C22H14N2O2S [No. 15] / rVV10 / volume per atom 10.3 Å^3/atom [measured: volume 10.67 Å³/atom (293 K, diffraction)]
ZrNb2VN4 [P2/m], spins alternating (010) planes / DFT (PBEsol) / net spin moment 0.00 Bohr magnetons per atom
Cd8 Ga1 Si1 [No. 1] / DFT (PBEsol) / volume per atom 20.7 Å^3/atom
Cr9 W4 [No. 166], -0.8% equibiaxial strain in (0001) / SG4 / near-Fermi-level density of states (DOS, window half-width ≈ 0.4 eV) 1.111 states/eV per atom
Ag1 Cu1 Fe2 Pd6 [No. 8] / DFT (PBEsol) / enthalpy of formation -0.04 eV per atom
Ag2 Ge1 Hg1 S2 Te2 [No. 42] / r2SCAN meta-GGA / lattice parameter along the a axis 8.461 Å / b-axis lattice constant 8.780 Å / lattice parameter c 11.92 Å / ρ_calc 6.062 g/cm³ / mean nearest-neighbour distance 2.468 Å
Bi1 K2 S4 Y1 [No. 10] / r2SCAN meta-GGA / lattice parameter along the a axis 7.110 Å / b-axis lattice constant 4.081 Å / lattice parameter c 7.696 Å / ρ_calc 3.937 g/cm³ / mean nearest-neighbour distance 2.887 Å / β (conventional cell) 107.7 deg
C1 Ti1 [No. 187] / PET-MAD-S 1.6 (machine-learned potential) / volume per atom 10.7 Å^3/atom [measured: C1 Ti1 (Fm-3m): volume 10.13 Å³/atom (diffraction)]